At the rev-vdW-DF2 level, Sc2Ge2Te5 [P-3m1] shows a volume per atom of 28.5 Å³ per atom. According to PBE, ordered Cd0.5Zn0.5O [Pmc21] (uniaxial [001] strain of +3%) has a volume per atom of 14.6 Å³ per atom. According to r²SCAN, Y3Au3Sb4 [I-43d] has a volume per atom of 24.3 Å³ per atom. Experiment gives it a volume of 23.66 Å³/atom (diffraction). At the PBE level, ordered TlCl0.5I0.5 [P4/mmm] shows a volume per atom of 40.7 Å³ per atom. According to PBE+D3(BJ), InTaS2Se2 [Pm] (-0.5% biaxial strain in the (100) plane) has a volume per atom of 23.2 Å³ per atom. At the MACE-MPA-0 (machine-learned potential) level, Mn2GaAlGe2 [P4mm] (-0.8% biaxial strain in the (110) plane) shows a volume per atom of 14.7 Å³ per atom. According to PET-OMAD-S+D3(BJ) (machine-learned potential), Ba3TiO5 [I4/mcm] has a volume per atom of 16.7 Å³ per atom. At the PBEsol level, Pt4CoAl3 [P3m1] shows a volume per atom of 14.2 Å³ per atom. At the r²SCAN level, ordered CoGe0.25Si0.75 [R3] (under biaxial strain of -1.5% in the (0001) plane) shows a volume per atom of 10.7 Å³ per atom. At the PBEsol level, PtNiSi2 [Pmn21] (uniaxial [100] strain of +2.4%) shows a volume per atom of 13.5 Å³ per atom. According to PBE, PbZrO3 [Amm2] (-2.4% biaxial strain in the (001) plane) has a volume per atom of 14.6 Å³ per atom. Measurements on unstrained PbZrO3 (Amm2) find a volume of 14.36 Å³/atom (diffraction). According to r²SCAN, RbSn2P3O12 [R-3] has a volume per atom of 13.4 Å³ per atom. When it is measured, the volume is 13.39 Å³/atom (293 K, diffraction). According to MACE-MPA-0+D3(BJ) (machine-learned potential), Sc5GaN6 [P4/mmm] (under biaxial strain of +2% in the (001) plane) has a volume per atom of 11.3 Å³ per atom. At the PBE+D3(BJ) level, Li2CdGeO4 [C2/m] shows a volume per atom of 10.4 Å³ per atom. In the lab, Li2CdGeO4 (Pmn21) shows a volume of 11.65 Å³/atom (diffraction). According to PET-OMat-S (machine-learned potential), ZrGe3O8 [C222] (+1% biaxial strain in the (001) plane) has a volume per atom of 11.9 Å³ per atom. According to PBE, Ti4Ni3P8 [P-4m2] (under biaxial strain of -1.6% in the (001) plane) has a volume per atom of 13.4 Å³ per atom. According to PBEsol, B2 HfRu has a volume per atom of 16.5 Å³ per atom. As measured, it has a volume of 16.90 Å³/atom (diffraction). According to PET-OMat-S (machine-learned potential), CrGa2B2 [Imm2] has a volume per atom of 11.7 Å³ per atom. At the MACE-MPA-0 (machine-learned potential) level, LuScSi2O7 [C2] (under biaxial strain of +3.6% in the (100) plane) shows a volume per atom of 12.8 Å³ per atom. According to PET-OMAD-S (machine-learned potential), Si2CGe [P-4m2] has a volume per atom of 15.0 Å³ per atom. At the PBEsol level, TiGeSi [Fdd2] (uniaxial [010] strain of +0.5%) shows a volume per atom of 14.7 Å³ per atom. At the PBEsol level, Mn2PtGa [Pmmm] shows a volume per atom of 13.5 Å³ per atom. At the PBEsol level, BaSrZr2O6 [Amm2] shows a volume per atom of 14.4 Å³ per atom. According to PBE, MoTi4V2N7 [R3m] has a volume per atom of 9.4 Å³ per atom. According to PET-OMAD-S+D3(BJ) (machine-learned potential), Sr2BiTaO6 [Pmm2] (at 4 gigapascals) has a volume per atom of 15.2 Å³ per atom. At the LDA level, SrAl4 [I4/mmm] (+1.6% biaxial strain in the (100) plane) shows a volume per atom of 21.5 Å³ per atom. According to SevenNet-0 (machine-learned potential), SrCdOS [R3m] (at 4 GPa) has a volume per atom of 18.7 Å³ per atom. At the PET-OMat-S (machine-learned potential) level, ordered Cd0.75Zn0.25S [P-43m] (under biaxial strain of +0.5% in the (001) plane) shows a volume per atom of 24.6 Å³ per atom. At the r²SCAN level, ZrTaCSi [R3m] shows a volume per atom of 15.0 Å³ per atom. According to PBE, GeSi2O6 [C222] (at 8 GPa) has a volume per atom of 13.9 Å³ per atom. At the PET-OMat-S (machine-learned potential) level, CdHgBe2S4 [P3m1] (uniaxial [0001] strain of +1.5%) shows a volume per atom of 20.2 Å³ per atom. According to PBEsol, CdMgGa4O8 [F-43m] (under biaxial strain of +1% in the (001) plane) has a volume per atom of 11.1 Å³ per atom.